First-principles data

Crystal & Symmetry & System & Functional & Remark & Result & lab value \\
\hline
AlSiCN & Pmm2 & (201) surface & r2SCAN+rVV10 & may be polar & γ$_{surf}$ 3.00 J m⁻² & - \\
ordered ZnGe$_{0.5}$Si$_{0.5}$P$_{2}$ & I$\bar{4}$, No. 82 & (211) face & r²SCAN & - & γ$_{surf}$ 1.02 J m⁻² & - \\
Fe2VAl & Fm-3m & - & r²SCAN & - & shear modulus μ 164 GPa; E-modulus 401 GPa & - \\
Mg$_{2}$CdTeSe$_{2}$ & Cmc2$_{1}$, No. 36 & - & r²SCAN & - & heat of formation -1.13 eV/atom & - \\
Al2Te2Se & Imm2 & - & r2SCAN+rVV10, at 300 K with vibrations & - & mean atomic volume at T = 300 K (r²SCAN, lattice vibrations included) 30.07 Å3/atom & - \\
NaTiF4 & Pbcn & - & r2SCAN+U+rVV10 & - & shear modulus μ 24 GPa; E-modulus 63 GPa & - \\
Zr$_{3}$NbC$_{4}$ & R$\bar{3}$m, No. 166 & - & r2SCAN, harmonic & - & lowest zone-center optical phonon frequency from r2SCAN (imaginary modes shown as negative) 113 cm⁻¹; ω$_{max}$(Γ) (r2SCAN, no LO-TO splitting) 685 cm⁻¹; ω$_{min}$ at cell-doubling q-points (r2SCAN, negative if imaginary) 76 cm⁻¹; r²SCAN minimum phonon frequency (negative if imaginary, otherwise set to 0) 0 cm⁻¹; max. phonon freq. (r2SCAN) 685 cm⁻¹; mode-averaged phonon frequency ω$_{avg}$ from the r2SCAN meta-GGA 375 cm⁻¹ & - \\
SnVO$_{4}$ & Cmmm, No. 65 & (021) face & r²SCAN & - & WF 4.80 eV & - \\
full-Heusler Pd$_{2}$MnSn & - & (331) face & r²SCAN & - & WF 4.26 eV & - \\
ferropseudobrookite (FeTi$_{2}$O$_{5}$) & - & - & r2SCAN+U & - & shear modulus μ 66 GPa; E-modulus 177 GPa & - \\
CoTeO$_{3}$ & Pnma, No. 62 & transition: Néel & r2SCAN fit to orders, Monte Carlo & - & T_N (fit to magnetic configurations) 44 K & Néel temperature 78 K (from the magnetic susceptibility) \\
orthorhombic MgSiN2 & Pna21 & - & derived from the RPA on the volume (on r2SCAN's orbitals) & - & theoretical density from the RPA equilibrium volume 3.138 g cm⁻³ & density 3140 kg/m³ (ceramic, 300 K) \\
Si$_{2}$Se & Cmcm, No. 63 & - & the RPA on formation and cohesion (on r2SCAN's orbitals) & - & RPA cohesive energy 3.97 eV/atom; RPA formation energy -0.21 eV/atom & - \\
Na$_{4}$P$_{2}$S$_{6}$ & C2/m, No. 12 & - & HSE & - & calculated energy gap 3.85 eV & - \\
BaCaSi & Pnma & - & HSE & - & calculated E$_{g}$^dir 0.66 eV; mass density 3.43 g cm⁻³; energy above the convex hull of competing phases -42 meV atom⁻¹ & - \\
KPrSiS$_{4}$ & P2$_{1}$, No. 4 & - & r²SCAN & - & average volume per atom 26.0 Å3/atom & - \\